First-principles data

| Crystal | Symmetry | System | experimental value | Theory | Computed VBM–CBM gap [eV] |
|---|---|---|---|---|---|
| orthorhombic Ti$_4$CaN$_6$ | Cmcm, #63 | - | - | r2SCAN meta-GGA | 0.6 |
| cubic Ga$_7$InSb$_8$ | F-43m, #216 | start: HSE06 | - | GW (G₀W₀@HSE06) | 0.7 |
| triclinic OsLi$_2$O$_4$ | P-1, #2 | - | - | HSE06 hybrid DFT | 1.9 |
| TlIn2GaTe4 | I222 | - | - | HSE06 hybrid DFT | 0.7 |
| KLaTiO4 | P4/nmm | - | band gap 4.09 eV (powder) | r2SCAN meta-GGA | 2.9 |
| rhombohedral Na$_4$Al$_3$Si$_3$O$_{13}$H | R3c, #161 | - | - | HSE06 hybrid DFT | 6.0 |
| trigonal Ge$_2$As$_2$Te$_5$ | P-3m1, #164 | - | - | HSE06 hybrid DFT | 0.5 |
| wurtzite-derived magnesium germanium nitride | - | - | MgGeN2 (Pna21): band gap 4.28 eV (film, optical transmittance) | HSE06 hybrid DFT | 4.2 |